crystal & symmetry & functional & result & measured \\
\hline
TiTa2W8 & C2/m & r2SCAN & energy of formation -0.1 eV per atom & - \\
Sc$_4$AgGa$_2$Al & R$\bar{3}$m & r2SCAN & energy of formation -0.5 eV per atom & - \\
La$_2$Pd$_5$Cu$_2$In & P4/mbm & r2SCAN & interband ε2 (3 eV) 12; interband ε2 (5 eV) 8.2 & - \\
BeNH & P4/nmm & r2SCAN+rVV10 shifted to the HSE06 gap & onset of direct absorption at 1 per μm 5.74 eV; calculated onset above band gap 1.09 eV; onset of direct absorption at 10 per μm 7.14 eV; direct absorption at 589 nm 0.00 per μm; efficiency of an ideal solar cell 0.5 μm thick by direct absorption 0.0 % & - \\
Na$_2$TlCeI$_6$ & R3 & r2SCAN+U & electrons per atom (filled shells, Tl 6s) 2.0; band centre from the valence band top (filled shells, Tl 6s) -3.96 eV; electrons per atom (filled shells, Tl 6p) 0.9; electrons per atom (filled shells, Ce 5d) 1.7; electrons per atom (filled shells, Ce 4f) 1.2; band centre from the valence band top (filled shells, Ce 4f) -0.07 eV & - \\
ordered Cs$_{1.5}$K$_{0.5}$HgH$_4$ & P$\bar{3}$m1 & r2SCAN & distance to the next valence band 0.12 eV & - \\
YSeF & P4/nmm & r2SCAN & mean electron mass 0.41 electron masses & - \\
BaS & P6$_3$/mmc & r2SCAN+rVV10 & volume 32 Å³ per atom & BaS (Fm-3m): volume = 32.58 Å³/atom (diffraction) \\
NaBi₂USe₆ & #146 & HSE06 & calculated least direct gap 1.78 eV & - \\
ScMoCr$_4$ & F$\bar{4}$3m & r2SCAN & shear modulus 77.2 GPa; Young's modulus 207 GPa; Poisson ratio 0.34; density 7.08 g/cm³; hydrostatic bulk modulus 216 GPa; universal anisotropy index 0.10 & - \\
Ra$_2$BiScO$_6$ & Fm$\bar{3}$m & r2SCAN & mean electron mass 0.55 electron masses & - \\
CrMnFe2 & Immm & r2SCAN & volume 12 Å³ per atom & - \\